Calculated properties

YAuO [P4/nmm], yttrium-site zirconium, 1/8 substitution by r2SCAN → substitution energy 0.7 eV
Ba4SrB3N6 [Im-3m], neutral N vacancy, 28-atom cell by HSE06 → density of states within about 0.4 eV of the Fermi level 0.303 states/eV per atom
Rb₅H₃Cl₂(100) surface [C2/m], 12.5 Å thick film by HSE06 → electron affinity 1.0 eV
Ba2SrS3 [Immm] by PET-MAD-S 1.6 (machine-learned potential) (remark: without LO-TO splitting) → highest zone-center phonon frequency 213 cm⁻¹
HfMnIr2Co2Al2 [P-4m2], neutral Hf vacancy, 32-atom cell by r2SCAN → mean outward shift of the defect site's first shell of neighbours -0.088 Å, largest shift of a host atom 0.240 Å
Co2N [Pnnm], (100) surface, 6.3 Å film by TASK (remark: doubtful: the average over energy may be far from the value at the Fermi level itself, and can even change the other way) → density of states within about 0.2 eV of the Fermi level 1.007 states/eV per atom
Ga₂Al₂AsSb₃ [Cm] by HSEsol → theoretical gap between filled and empty levels 0.131 eV
A15 W by spline MEAM (force field) → volume 16 Å³ per atom [observed: volume 16.42 Å³/atom (diffraction)]
ordered Zr₀.₇₅Ti₀.₂₅Se [Fdd2] by PBEsol → theoretical band gap 0.0 eV
BeZn₃Se₄(100) surface [I4̄2m], 11.0 Å thick film by HSEsol → theoretical smallest direct gap 1.909 eV
Au₃Sn₂Bi(010) surface [P2₁/m], 8.4 Å thick film by MS0 (remark: doubtful: it includes the strain energy of another functional's geometry) → surface energy 0.6 J/m²
Pt₇Ag₅ [Pmm2] by r²SCAN+SOC → density of states within about 0.4 eV of the Fermi level 0.680 states/eV per atom
MgCrFe₂B₄ [Pmmm], boron-site nitrogen (3-fold site), 1/16 substitution by MACE-MPA-0 (machine-learned potential) → substitution energy 1.9 eV
C40 NbGe₂(0001) surface, 6.8 Å thick film by HSE12 → theoretical band gap 0.0 eV [observed: bulk NbGe2 (P6222): band gap 0 eV (a metal, no gap)]
Zr₃Ru₂NiGa₃(101̄0) surface [P6̄2m], 18.4 Å thick film by HSE06 → theoretical band gap 0.0 eV
Ag₂Cu₃(101) surface [I4/mmm], 8.2 Å thick film by r²SCAN+SOC → work function 4.3 eV